DFT results

| Compound | Symmetry | experiment | Theory | Remark | Result |
|---|---|---|---|---|---|
| trigonal Zr35TaReAl17C18 | P3m1, #156 | - | r2SCAN | the magnetic order is undecided | highest magnetic moment on any atom 0.16 Bohr magnetons; magnitude of the spin polarization at the Fermi level 1 % |
| cubic FeNi6Al | Fm-3m, #225 | - | r2SCAN | - | highest magnetic moment on any atom 3.25 Bohr magnetons; μ_0M 0.85 T; magnitude of the spin polarization at the Fermi level 47 %; FM stabilisation energy against the most favourable competing order 44 meV per magnetic atom |
| hexagonal YMnGe | P-62m, #189 | - | r2SCAN | - | highest magnetic moment on any atom 3.86 Bohr magnetons; μ_0M 0.00 T; magnitude of the spin polarization at the Fermi level 0.00 %; FM stabilisation energy against the most favourable competing order -7 meV per magnetic atom |
| monoclinic RbFeSe2 | C2/c, #15 | ordered moment 2.66 μB (powder, for Fe, neutron diffraction) | r2SCAN+rVV10 | - | highest magnetic moment on any atom 3.34 Bohr magnetons; μ_0M 0.00 T |
| pyrochlore Gd2Pt2O7 | - | - | BEEF-vdW | - | highest magnetic moment on any atom 6.80 Bohr magnetons; μ_0M 0.00 T; FM stabilisation energy against the most favourable competing order -4 meV per magnetic atom |
| orthorhombic Mg3CdV4F16 | Cmm2, #35 | - | r2SCAN+U | the magnetic order is undecided | highest magnetic moment on any atom 2.28 Bohr magnetons; μ_0M 0.24 T; FM stabilisation energy against the most favourable competing order 0.0 meV per magnetic atom |
| triclinic Ni7Ti9O24 | P1, #1 | - | r2SCAN+U | the magnetic order is undecided | highest magnetic moment on any atom 1.70 Bohr magnetons; μ_0M 0.11 T |
| orthorhombic Nb3Co2NiSi3 | Pnma, #62 | - | r2SCAN | the magnetic order is undecided | highest magnetic moment on any atom 0.23 Bohr magnetons; μ_0M 0.05 T; magnitude of the spin polarization at the Fermi level 30 %; FM stabilisation energy against the most favourable competing order 1 meV per magnetic atom |
| triclinic Co8Ga7Ge5 | P1, #1 | - | r2SCAN | the magnetic order is undecided | highest magnetic moment on any atom 0.30 Bohr magnetons; μ_0M 0.04 T; magnitude of the spin polarization at the Fermi level 34 %; FM stabilisation energy against the most favourable competing order 1 meV per magnetic atom |
| tetragonal VNi12CuZn2 | I4/mmm, #139 | - | r2SCAN | - | highest magnetic moment on any atom 0.49 Bohr magnetons; μ_0M 0.28 T; magnitude of the spin polarization at the Fermi level 58 % |
| V3Au | P4/nmm | - | r2SCAN | - | highest magnetic moment on any atom 1.50 Bohr magnetons; μ_0M 0.00 T; magnitude of the spin polarization at the Fermi level 0.00 %; FM stabilisation energy against the most favourable competing order -32.5 meV per magnetic atom |
| TiPd2CuIn2 | P-3m1 | - | HSE06 | - | highest magnetic moment on any atom 0.92 Bohr magnetons; μ_0M 0.00 T; FM stabilisation energy against the most favourable competing order -33 meV per magnetic atom |